| Compound | Space group | System | Method | Remark | Calculated band gap [eV] | measured |
|---|---|---|---|---|---|---|
| Co$_{2}$C (dicobalt carbide) | Pnnm | - | PBE | - | 0.00 | - |
| corundum-type indium sesquioxide | - | - | PBEsol+D3(BJ) | - | 0.79 | band gap 3.0 eV (corundum type, approximate) |
| C5 Ge3 Pb4 Si4 | Pm | - | PBEsol | - | 0.00 | - |
| ordered LiTa$_{0.5}$Nb$_{0.5}$O$_{3}$ | R$\bar{3}$ | - | HSE06@PBE | doubtful: the cell's symmetry or starting geometry may have kept it from a lower structure | 4.73 | - |
| zinc-blende CuCl | F-43m | (110) surface, 5.7 Å film | PBE | - | 1.53 | bulk CuCl (sphalerite, F-43m): band gap 3.4 eV (4.2 K, direct) |
| A-type lutetium(III) oxide | P$\bar{3}$m1 | (0001)-oriented surface, t$_{film}$ = 5.7 Å | HSE06@PBE | - | 5.31 | bulk Lu2O3 (cubic, Ia-3): band gap 5.8 eV |
| InS (indium(II) sulfide) | P6$_{3}$/mmc | - | GLLB-SC | - | 1.69 | InS (orthorhombic, Pnnm): band gap 2.11 eV (single crystal, 10 K, optical absorption) |
| Li-In-Ag compound LiIn$_{2}$Ag | P4/mmm | - | revTPSS | - | 0.00 | - |
| ordered Mg$_{0.75}$Zn$_{0.25}$SiO$_{3}$ | C2 | - | PBE+D3(BJ) | - | 4.31 | - |
| PdNiGe2 | Pmc21 | (010) surface, 18.0 Å film | PBE | - | 0.00 | - |
| MoSn$_{2}$S$_{6}$ (molybdenum tin sulfide) | R$\bar{3}$ | freestanding sheet, 1L nanosheet | rev-vdW-DF2 | - | 0.00 | - |
| Hf2Zr2N3 | R3m | (11-20) surface, 6.4 Å film | PBE | - | 0.00 | - |
| YInGa4Al2N8 | Cm | - | HSE06@PBE | doubtful: the step to a band edge, which was taken from another method's bands, may not hold here | 2.78 | - |
| MgZnO2 | P3m1 | (11-20) surface, 4.9 Å film | HSE06 | - | 3.81 | Mg0.5Zn0.5O (alloy): band gap 4.5 eV (film, metastable solid solution) |
| AgAl3 | C2/m | (010) surface, 5.9 Å film | PW91 | - | 0.00 | - |
| Br5 Cs2 I1 Pb1 Sn1 | Pmmm | - | HSE03 | - | 1.06 | - |
| SrPbHf2Si6O18 | P312 | - | HSE06@PBE | - | 5.60 | - |
| OsSe$_{2}$ (osmium diselenide) | Pnnm | - | HSE06 | - | 1.00 | - |
| ordered Zn$_{0.75}$Cd$_{0.25}$S$_{0.5}$Se$_{0.25}$Te$_{0.25}$ | Cm | - | r2SCAN | - | 0.92 | - |
| Al1 As2 Ga2 P1 | P3m1 | (11$\bar{2}$0)-oriented surface, t$_{film}$ = 5.9 Å | HSE06@PBE | - | 0.91 | - |
| ordered In$_{0.5}$Ga$_{0.5}$S | P6$_{3}$mc | freestanding sheet, 1L nanosheet | PBE+D3(BJ) | - | 2.00 | - |
| ferroelectric lithium metatantalate | R3c | (11$\bar{2}$0)-oriented surface, t$_{film}$ = 7.8 Å | HSE06@PBE | - | 4.87 | bulk LiTaO3 (R3c): band gap 4.7 eV |
| Na2PdC2 | P-3m1 | (11-20) surface, 6.7 Å film | HSE06@PBE | - | 1.58 | bulk Na2PdC2 (P-3m1): smallest direct gap 2.09 eV (powder, diffuse reflectance) |
| BN | F-43m | (110) surface, 11.5 Å film | HSE06@PBE | - | 3.96 | bulk BN (cubic (c-BN), F-43m): band gap 6.35 eV |